Within DFT-r2SCAN, ZnCu₃Y₄ in Pmmm is found to have a plasma frequency ωp of 4.13 eV, a root-mean-square Fermi velocity of 5.01 ×10⁵ m/s, an interconnect figure of merit ρλ of 15.2 ×10⁻¹⁶ Ω m², a minimum unscreened plasma frequency of 3.83 eV, a maximum Drude plasma frequency of 4.58 eV and a resistivity–mean free path product along the best axis of 12.1 ×10⁻¹⁶ Ω m².
Mn₁₂Rb₇Sb₁₂ in C2/m was studied in r2SCAN+rVV10, where its plasma frequency ωp equals 1.17 eV, its root-mean-square Fermi velocity equals 5.50 ×10⁵ m/s, its interconnect figure of merit ρλ equals 206 ×10⁻¹⁶ Ω m², its minimum unscreened plasma frequency equals 0.05 eV, its maximum Drude plasma frequency equals 2.02 eV and its resistivity–mean free path product along the best axis equals 68.7 ×10⁻¹⁶ Ω m².
CuPtLaCa in F4̄3m was studied in DFT-r2SCAN, where its plasma frequency ωp equals 4.69 eV, its root-mean-square Fermi velocity equals 5.44 ×10⁵ m/s and its interconnect figure of merit ρλ equals 12.6 ×10⁻¹⁶ Ω m².
Within DFT-r2SCAN, ScNiPtGa in P-6m2 is found to have a plasma frequency ωp of 4.58 eV, a root-mean-square Fermi velocity of 4.35 ×10⁵ m/s, an interconnect figure of merit ρλ of 11.3 ×10⁻¹⁶ Ω m², a minimum unscreened plasma frequency of 3.58 eV, a maximum Drude plasma frequency of 5.01 eV and a resistivity–mean free path product along the best axis of 9.50 ×10⁻¹⁶ Ω m².
Within DFT-r2SCAN, Sc3TiIn4 in P4/mmm is found to have a plasma frequency ωp of 3.69 eV, a root-mean-square Fermi velocity of 4.97 ×10⁵ m/s, an interconnect figure of merit ρλ of 20.1 ×10⁻¹⁶ Ω m², a minimum unscreened plasma frequency of 2.27 eV, a maximum Drude plasma frequency of 4.23 eV and a resistivity–mean free path product along the best axis of 15.6 ×10⁻¹⁶ Ω m².
In₄CuPd in P4/mmm was studied in DFT-r2SCAN, where its plasma frequency ωp equals 7.39 eV, its root-mean-square Fermi velocity equals 11.6 ×10⁵ m/s, its interconnect figure of merit ρλ equals 10.8 ×10⁻¹⁶ Ω m², its minimum unscreened plasma frequency equals 6.88 eV, its maximum Drude plasma frequency equals 7.63 eV and its resistivity–mean free path product along the best axis equals 10.1 ×10⁻¹⁶ Ω m².
Au₇Pd₅ in C2/m was studied in DFT-r2SCAN, where its plasma frequency ωp equals 5.68 eV, its root-mean-square Fermi velocity equals 7.30 ×10⁵ m/s, its interconnect figure of merit ρλ equals 12.2 ×10⁻¹⁶ Ω m², its minimum unscreened plasma frequency equals 5.14 eV, its maximum Drude plasma frequency equals 6.07 eV and its resistivity–mean free path product along the best axis equals 10.8 ×10⁻¹⁶ Ω m².
ScMgFe4 in F-43m was studied in DFT-r2SCAN, where its plasma frequency ωp equals 3.88 eV, its root-mean-square Fermi velocity equals 3.78 ×10⁵ m/s, its interconnect figure of merit ρλ equals 16.8 ×10⁻¹⁶ Ω m² and its transport spin polarisation equals 65 %.
Within DFT-r2SCAN, Mn2TaAl in P4/mmm is found to have a plasma frequency ωp of 4.06 eV, a root-mean-square Fermi velocity of 4.57 ×10⁵ m/s, an interconnect figure of merit ρλ of 14.4 ×10⁻¹⁶ Ω m², a minimum unscreened plasma frequency of 3.70 eV, a maximum Drude plasma frequency of 4.70 eV and a resistivity–mean free path product along the best axis of 11.1 ×10⁻¹⁶ Ω m².
Within DFT-r2SCAN, W₄GaS₈ in F4̄3m is found to have a plasma frequency ωp of 1.01 eV, a root-mean-square Fermi velocity of 1.01 ×10⁵ m/s, an interconnect figure of merit ρλ of 51.2 ×10⁻¹⁶ Ω m² and a transport spin polarisation of -100 %.
Sn₆PdSr₂ in P3̄m1 was studied in DFT-r2SCAN, where its plasma frequency ωp equals 4.90 eV, its root-mean-square Fermi velocity equals 8.27 ×10⁵ m/s, its interconnect figure of merit ρλ equals 18.1 ×10⁻¹⁶ Ω m², its minimum unscreened plasma frequency equals 3.86 eV, its maximum Drude plasma frequency equals 5.35 eV and its resistivity–mean free path product along the best axis equals 15.4 ×10⁻¹⁶ Ω m².
Within DFT-r2SCAN, NbTaCuTe₄ in Pm is found to have a plasma frequency ωp of 2.15 eV, a root-mean-square Fermi velocity of 3.22 ×10⁵ m/s, an interconnect figure of merit ρλ of 37.2 ×10⁻¹⁶ Ω m², a minimum unscreened plasma frequency of 1.33 eV, a maximum Drude plasma frequency of 3.04 eV and a resistivity–mean free path product along the best axis of 20.2 ×10⁻¹⁶ Ω m².
Al₆AgPd₅ in P2/m was studied in DFT-r2SCAN, where its plasma frequency ωp equals 7.29 eV, its root-mean-square Fermi velocity equals 10.5 ×10⁵ m/s, its interconnect figure of merit ρλ equals 9.98 ×10⁻¹⁶ Ω m², its minimum unscreened plasma frequency equals 7.08 eV, its maximum Drude plasma frequency equals 7.58 eV and its resistivity–mean free path product along the best axis equals 9.43 ×10⁻¹⁶ Ω m².
Within r2SCAN+rVV10, Y4Sb3 in I-43d is found to have a plasma frequency ωp of 1.43 eV, a root-mean-square Fermi velocity of 1.91 ×10⁵ m/s, an interconnect figure of merit ρλ of 51.3 ×10⁻¹⁶ Ω m² and a transport spin polarisation of 28 %.
Au₂CuLa₈ in C2/m was studied in DFT-r2SCAN, where its plasma frequency ωp equals 2.45 eV, its root-mean-square Fermi velocity equals 2.78 ×10⁵ m/s, its interconnect figure of merit ρλ equals 24.5 ×10⁻¹⁶ Ω m², its minimum unscreened plasma frequency equals 2.23 eV, its maximum Drude plasma frequency equals 2.70 eV and its resistivity–mean free path product along the best axis equals 21.4 ×10⁻¹⁶ Ω m².
Ru₂Nd₃Ge₂ in Pbcm was studied in DFT-r2SCAN, where its plasma frequency ωp equals 1.84 eV, its root-mean-square Fermi velocity equals 2.90 ×10⁵ m/s, its interconnect figure of merit ρλ equals 45.5 ×10⁻¹⁶ Ω m², its minimum unscreened plasma frequency equals 1.23 eV, its maximum Drude plasma frequency equals 2.56 eV and its resistivity–mean free path product along the best axis equals 25.6 ×10⁻¹⁶ Ω m².
Within DFT-r2SCAN, Ir₈Cr in I4/mmm is found to have a plasma frequency ωp of 7.06 eV, a root-mean-square Fermi velocity of 5.80 ×10⁵ m/s, an interconnect figure of merit ρλ of 6.37 ×10⁻¹⁶ Ω m², a minimum unscreened plasma frequency of 6.85 eV, a maximum Drude plasma frequency of 7.46 eV and a resistivity–mean free path product along the best axis of 5.65 ×10⁻¹⁶ Ω m².
Sn₂Ag₇Mg₂ in C2/m was studied in DFT-r2SCAN, where its plasma frequency ωp equals 5.53 eV, its root-mean-square Fermi velocity equals 9.07 ×10⁵ m/s, its interconnect figure of merit ρλ equals 15.8 ×10⁻¹⁶ Ω m², its minimum unscreened plasma frequency equals 4.57 eV, its maximum Drude plasma frequency equals 6.13 eV and its resistivity–mean free path product along the best axis equals 13.6 ×10⁻¹⁶ Ω m².
Within DFT-r2SCAN, Rh₄FeGe₂ in R3̄m is found to have a plasma frequency ωp of 3.93 eV, a root-mean-square Fermi velocity of 5.31 ×10⁵ m/s, an interconnect figure of merit ρλ of 21.4 ×10⁻¹⁶ Ω m², a minimum unscreened plasma frequency of 3.66 eV, a maximum Drude plasma frequency of 4.06 eV and a resistivity–mean free path product along the best axis of 20.1 ×10⁻¹⁶ Ω m².
Within DFT-r2SCAN, Ir₉RhCo₂ in P4/mmm is found to have a plasma frequency ωp of 4.35 eV, a root-mean-square Fermi velocity of 3.32 ×10⁵ m/s, an interconnect figure of merit ρλ of 9.71 ×10⁻¹⁶ Ω m², a minimum unscreened plasma frequency of 4.03 eV, a maximum Drude plasma frequency of 4.49 eV and a resistivity–mean free path product along the best axis of 9.27 ×10⁻¹⁶ Ω m².
PtSnGe in F-43m was studied in DFT-r2SCAN, where its plasma frequency ωp equals 5.96 eV, its root-mean-square Fermi velocity equals 9.22 ×10⁵ m/s and its interconnect figure of merit ρλ equals 13.2 ×10⁻¹⁶ Ω m².
Within DFT-r2SCAN, AlIn₃La₂ in Fmmm is found to have a plasma frequency ωp of 3.66 eV, a root-mean-square Fermi velocity of 5.34 ×10⁵ m/s, an interconnect figure of merit ρλ of 20.8 ×10⁻¹⁶ Ω m², a minimum unscreened plasma frequency of 3.29 eV, a maximum Drude plasma frequency of 4.19 eV and a resistivity–mean free path product along the best axis of 15.6 ×10⁻¹⁶ Ω m².
Ba2GaSi in P21/m was studied in DFT-r2SCAN, where its plasma frequency ωp equals 1.83 eV, its root-mean-square Fermi velocity equals 2.93 ×10⁵ m/s, its interconnect figure of merit ρλ equals 49.0 ×10⁻¹⁶ Ω m², its minimum unscreened plasma frequency equals 0.80 eV, its maximum Drude plasma frequency equals 2.38 eV and its resistivity–mean free path product along the best axis equals 30.2 ×10⁻¹⁶ Ω m².
Au₃PtLa₂Ge₄ in P4̄m2 was studied in DFT-r2SCAN, where its plasma frequency ωp equals 4.33 eV, its root-mean-square Fermi velocity equals 6.03 ×10⁵ m/s, its interconnect figure of merit ρλ equals 17.3 ×10⁻¹⁶ Ω m², its minimum unscreened plasma frequency equals 3.45 eV, its maximum Drude plasma frequency equals 4.71 eV and its resistivity–mean free path product along the best axis equals 14.7 ×10⁻¹⁶ Ω m².
When Ir (Fm-3m) is measured, the product of resistivity and mean free path is 3.8 10⁻¹⁶ Ω m² (film, 295 K, by Fuchs' model, Fuchs-Sondheimer fit of resistivity against thickness). Within DFT-r2SCAN, Ir in R3̄m is found to have a plasma frequency ωp of 9.43 eV, a root-mean-square Fermi velocity of 7.87 ×10⁵ m/s, an interconnect figure of merit ρλ of 4.73 ×10⁻¹⁶ Ω m², a minimum unscreened plasma frequency of 7.53 eV, a maximum Drude plasma frequency of 10.25 eV and a resistivity–mean free path product along the best axis of 4.23 ×10⁻¹⁶ Ω m².
TiRh5Si in P4/mmm was studied in DFT-r2SCAN, where its plasma frequency ωp equals 4.81 eV, its root-mean-square Fermi velocity equals 4.32 ×10⁵ m/s, its interconnect figure of merit ρλ equals 9.97 ×10⁻¹⁶ Ω m², its minimum unscreened plasma frequency equals 4.56 eV, its maximum Drude plasma frequency equals 4.94 eV and its resistivity–mean free path product along the best axis equals 9.64 ×10⁻¹⁶ Ω m².
SnGaGe₂ in I4̄2d was studied in DFT-r2SCAN, where its plasma frequency ωp equals 5.03 eV, its root-mean-square Fermi velocity equals 7.19 ×10⁵ m/s, its interconnect figure of merit ρλ equals 15.9 ×10⁻¹⁶ Ω m², its minimum unscreened plasma frequency equals 5.00 eV, its maximum Drude plasma frequency equals 5.08 eV and its resistivity–mean free path product along the best axis equals 15.6 ×10⁻¹⁶ Ω m².
RuZr₆Se₂ in P6̄2m was studied in DFT-r2SCAN, where its plasma frequency ωp equals 3.50 eV, its root-mean-square Fermi velocity equals 3.68 ×10⁵ m/s, its interconnect figure of merit ρλ equals 15.9 ×10⁻¹⁶ Ω m², its minimum unscreened plasma frequency equals 2.28 eV, its maximum Drude plasma frequency equals 5.13 eV and its resistivity–mean free path product along the best axis equals 7.68 ×10⁻¹⁶ Ω m².
In₂Hf₄CN in P3̄m1 was studied in DFT-r2SCAN, where its plasma frequency ωp equals 3.52 eV, its root-mean-square Fermi velocity equals 4.41 ×10⁵ m/s, its interconnect figure of merit ρλ equals 19.8 ×10⁻¹⁶ Ω m², its minimum unscreened plasma frequency equals 2.64 eV, its maximum Drude plasma frequency equals 3.89 eV and its resistivity–mean free path product along the best axis equals 16.8 ×10⁻¹⁶ Ω m².
Within DFT-r2SCAN, SnGa₃Ca₂ in Cm is found to have a plasma frequency ωp of 3.60 eV, a root-mean-square Fermi velocity of 5.57 ×10⁵ m/s, an interconnect figure of merit ρλ of 22.3 ×10⁻¹⁶ Ω m², a minimum unscreened plasma frequency of 3.11 eV, a maximum Drude plasma frequency of 4.18 eV and a resistivity–mean free path product along the best axis of 17.9 ×10⁻¹⁶ Ω m².
Within DFT-r2SCAN, Sc₃AsTe in P2₁/m is found to have a plasma frequency ωp of 1.85 eV, a root-mean-square Fermi velocity of 2.36 ×10⁵ m/s, an interconnect figure of merit ρλ of 35.4 ×10⁻¹⁶ Ω m², a minimum unscreened plasma frequency of 1.57 eV, a maximum Drude plasma frequency of 2.18 eV and a resistivity–mean free path product along the best axis of 24.8 ×10⁻¹⁶ Ω m².
CaLaSi2 in Pmc21 was studied in DFT-r2SCAN, where its plasma frequency ωp equals 2.39 eV, its root-mean-square Fermi velocity equals 3.04 ×10⁵ m/s, its interconnect figure of merit ρλ equals 29.9 ×10⁻¹⁶ Ω m², its minimum unscreened plasma frequency equals 1.63 eV, its maximum Drude plasma frequency equals 3.39 eV and its resistivity–mean free path product along the best axis equals 16.8 ×10⁻¹⁶ Ω m².